Ga2SSeTe(010) slab (space group Cc), d_slab = 10.3 Å
functional: sX-LDA
ionisation energy: 5.82 eV

C4O3Zr8 (space group C2/m), neutral H(i) defect, supercell size: 30 atoms, reference: pure elements
functional: DFT (PBEsol)
defect formation energy: -0.70 eV

Br13Cs6Li9S2 (space group P1), well-separated dopants
functional: DFT (PBEsol)
computed largest spacing between adjacent energy levels near the Fermi level: 2.867 eV
computed energy gap between occupied and unoccupied states: 0.829 eV

Ni2YZn3 (space group P6/mmm), Hf(Y) defect, 1-in-6 replacement
functional: r2SCAN meta-GGA
substitution energy E_sub: 0.65 eV

Zr2MoSi6 (space group C222), neutral Mo-on-Si antisite (next to 1 Mo, 5 Si and 4 Zr), 36-atom cell, from the pure elements
functional: r2SCAN+SOC
remark: doubtful: it includes the strain energy of another functional's geometry
defect formation energy: 2.35 eV

La2YRhPd2Sn3 (space group Amm2), (010) surface, 13.1 Å film
functional: r2SCAN meta-GGA
mean nearest-neighbour distance: 2.833 Å
geometric slab thickness excluding atomic radii: 11.65 Å
smallest interatomic separation: 2.719 Å

K6O2Se (space group P-31m)
functional: MACE-MPA-0 (machine-learned potential)
remark: without LO-TO splitting
highest phonon wavenumber at q = 0 (without LO–TO splitting): 262 cm⁻¹

NaCl-type HRu
functional: HISS
D(E) averaged from about 0.2 eV below to about 0.2 eV above E_F: 0.406 states/eV per atom
⟨v_F⟩: 7.921 10⁵ m/s

B2CoGaO6 (space group R-3), neutral V(O) defect, periodic cell with 40 atoms
functional: r2SCAN+rVV10
cell spin magnetic moment: 14 μ_B
maximum local spin moment: 2.958 μ_B

Ca2Pb2S3Te (space group I4/mmm)
functional: MACE-MPA-0 (machine-learned potential)
volume: 27.8 Å3/atom

GaPdRhTi (space group I-4m2), neutral Ti(Ga) defect, supercell size: 32 atoms, reference: pure elements
functional: AM05
remark: doubtful: it includes the strain energy of another functional's geometry
defect formation energy: 0.80 eV

O3PbSn (space group C2/c), neutral Pb(Sn) defect (site 1 of 2), periodic cell with 40 atoms
functional: PBEsol0
computed largest spacing between adjacent energy levels near the Fermi level: 3.128 eV
computed energy gap between occupied and unoccupied states: 3.128 eV
lab value: undoped O3PbSn (Fd-3m): band gap 2.8 eV (powder, UV-vis diffuse reflectance)

Al2Se3 (space group Imm2), (110) surface, 7.3 Å film
functional: HSE06 hybrid DFT
ionisation energy: 6.91 eV

Pd13Te3 (space group Fd-3m)
functional: PET-OMat-S (machine-learned potential)
ΔH_f: -0.24 eV atom⁻¹

Ag3RbTe2(110) slab (space group C2/m), d_slab = 13.0 Å
functional: DFT (PBEsol)
electron affinity: 3.33 eV

In2Rh(101) slab (space group I4/mcm), d_slab = 10.7 Å
functional: DFT (PBEsol)
mean nearest-neighbour distance: 2.674 Å
geometric slab thickness excluding atomic radii: 9.313 Å
smallest interatomic separation: 2.635 Å

Co3Ga4Mn (space group P4/mmm)
functional: DFT (PBEsol)
K_0: 178 GPa

Zr10Ti2PdIn3 (space group P4mm), middle pair
functional: DFT (PBEsol)
D(E) averaged from about 0.4 eV below to about 0.4 eV above E_F: 1.103 states/eV per atom
pair interaction energy (negative = attractive): -0.239 eV

Ba2AgIn7 (space group P-4m2), neutral In vacancy (site 4 of 5), 30-atom cell
functional: rev-vdW-DF2
remark: doubtful: a label or description may not fit the structure that was computed
D(E) averaged from about 0.4 eV below to about 0.4 eV above E_F: 0.437 states/eV per atom

MoN (space group P3m1), Sn(Mo) defect, 1-in-18 replacement
functional: optPBE-vdW
D(E) averaged from about 0.4 eV below to about 0.4 eV above E_F: 0.558 states/eV per atom

BaAgCrTe3 (space group P21/m), (010) surface, 8.5 Å film
functional: r2SCAN meta-GGA
maximum local spin moment: 3.390 μ_B

SrCaCu2P2 (space group P-3m1), (11-20) surface, 6.0 Å film
functional: HSE06 hybrid DFT
ionisation energy: 4.19 eV

NaGaSi (space group P63/mmc), (11-20) surface, 4.1 Å film
functional: HSE06 hybrid DFT
computed E_g (direct): 1.147 eV

Al2BCu4InS8 (space group C2)
functional: B3PW91
strong optical absorption onset E_onset at 10 μm⁻¹: 3.852 eV
reflectance at 589 nm: 19.05 %
n at 589 nm: 2.549
extinction coefficient k at 589 nm: 0.000
n at 193 nm: 2.552
extinction coefficient k at 193 nm: 1.065